Calculations on tellurium at the arsenic position (Te_As) in chalcopyrite ZnSiAs2 (sublattice concentration 1/16) with r²SCAN yield a cell length a of 5.634 Å, a c-axis lattice parameter of 11.05 Å, an average of the 4 shortest interatomic distances from the doping site of 2.642 Å and a per-atom volume change ΔV/V0 of 2.049 %.

Calculations on monoclinic HgAl2Se2 (space group No. 12) with GGA-PBEsol yield a cell length a of 6.424 Å, a lattice parameter b of 3.710 Å, a c-axis lattice parameter of 11.39 Å, a theoretical density of 5.136 g/cc, a mean nearest-neighbour distance of 2.700 Å and a mean bond length at the Al site for 4-fold coordination of 2.478 Å.

With r²SCAN, we obtain for In2Ga2Al3N7 (space group R3m) a cell length a of 3.233 Å and a c-axis lattice parameter of 56.15 Å.

With GGA-PBEsol, we obtain for gamma′-TiCo3 a cell length a of 3.528 Å. When it is measured, a = 3.571 Å (diffraction).

Calculations on monoclinic ordered InGa0.5Al0.5S3 (space group No. 15) with HSE yield a cell length a of 11.62 Å, a lattice parameter b of 15.69 Å, a c-axis lattice parameter of 6.006 Å, a theoretical density of 3.674 g/cc, a mean nearest-neighbour distance of 2.376 Å and an angle β between the conventional lattice vectors a and c of 121.1 degrees.

With r²SCAN, we obtain for L12 VPd3 (remark: not the ground state) a cell length a of 3.882 Å.

With r²SCAN, we obtain for aluminum at the mercury position (Al_Hg) in tetragonal K2HgSiTe4 (space group No. 121) (sublattice concentration 1/4) a cell length a of 8.623 Å, a c-axis lattice parameter of 7.167 Å, an average of the 4 shortest interatomic distances from the doping site of 2.657 Å and a per-atom volume change ΔV/V0 of -1.311 %.

Calculations on hexagonal LiAuC2 (space group No. 187) with r²SCAN yield a cell length a of 3.785 Å and a c-axis lattice parameter of 5.201 Å.